Computed values

Compound & Space group & System & lab value & Method & Average volume per atom [A^3/atom] \\
\hline
triclinic BeZnCuAg$_3$Si$_2$Se$_7$S & P1 & - & - & r²SCAN & 22.1 \\
triclinic Al$_4$MgTe$_7$ & P1 & - & - & HSEsol & 31.1 \\
Ba3Be4Si4B4O21 & Pmn21 & - & - & r²SCAN & 10.6 \\
rhombohedral Os$_3$RuLa$_2$ & R$\bar{3}$m & - & - & r2SCAN+rVV10 & 19.0 \\
Mn2Fe3Al3 & C2/m & - & - & r²SCAN & 12.8 \\
hexagonal Si$_5$P$_3$H$_3$ & P6$_3$ & - & - & r²SCAN & 21.3 \\
hexagonal NdKF$_4$ & P$\bar{6}$ & - & - & r²SCAN & 14.7 \\
triclinic NaKSb$_2$Se$_2$S$_2$ & P1 & - & - & r2SCAN+rVV10 & 28.7 \\
orthorhombic tellurium(IV) oxide & Pnma & - & TeO2 (P41212): volume = 14.70 Å³/atom (diffraction) & r²SCAN & 14.9 \\
tetragonal ZnPd$_3$ & P4/mmm & - & - & LDA & 13.7 \\
BaPdF4 & P4/mbm & - & - & r2SCAN+rVV10 & 17.0 \\
ScHf3N4 & Pm-3m & - & - & r²SCAN & 11.5 \\
cubic CuTlTeS$_3$ & P2$_1$3 & - & - & r2SCAN+rVV10 & 28.4 \\
Na2ZnTiO4 & C2 & no spin & - & r2SCAN+U & 10.6 \\
monoclinic Pd$_3$Ca$_7$O$_{12}$ & C2 & - & - & r²SCAN & 12.6 \\
cubic CuSi$_2$ & Fm$\bar{3}$m & - & - & r²SCAN & 14.7 \\
orthorhombic Bi$_2$TeS$_2$ & Pnma & - & - & r²SCAN & 29.4 \\
tetragonal CdCu$_2$O$_4$ & I4$_1$/amd & - & - & r2SCAN+U & 12.2 \\
rhombohedral scandium orthoborate & R32 & - & ScBO3 (R-3c): volume = 9.93 Å³/atom (diffraction) & r²SCAN & 10.1 \\
rhombohedral ScCoO$_3$ & R3c & - & - & r2SCAN+rVV10 & 9.7 \\
orthorhombic Al$_2$GaTlS$_5$ & Pna2$_1$ & - & - & r²SCAN & 23.8 \\
trigonal CuSiTe$_3$ & P$\bar{3}$1m & - & - & rev-vdW-DF2 & 25.9 \\
orthorhombic mercury(II) telluride & Pnnm & - & HgTe (F-43m): volume = 33.85 Å³/atom (diffraction) & r2SCAN+rVV10 & 33.1 \\
SrBi3 & Pm-3m & - & - & r2SCAN+rVV10 & 31.6 \\
monoclinic scandium orthotantalate & P2$_1$/c & - & - & r²SCAN & 11.9 \\
trigonal Rb$_3$ScP$_2$O$_8$ & P$\bar{3}$m1 & - & - & r²SCAN & 15.2 \\
Rb2TaNbO6 & I4mm & - & - & r²SCAN & 13.6 \\
orthorhombic Be$_2$MgS$_3$ & Imm2 & - & - & HSE & 16.8 \\
triclinic GaHg$_2$AgSCl$_3$ & P$\bar{1}$ & - & - & HSEsol & 25.7 \\
cubic GaCo$_8$Fe$_4$Mn$_3$ & Pm$\bar{3}$m & - & - & r²SCAN & 11.5 \\
cubic strontium pyroantimonate & Fd$\bar{3}$m & - & - & HSE & 13.4 \\
monoclinic Pt$_2$Co$_5$ & C2/m & - & - & r²SCAN & 12.3 \\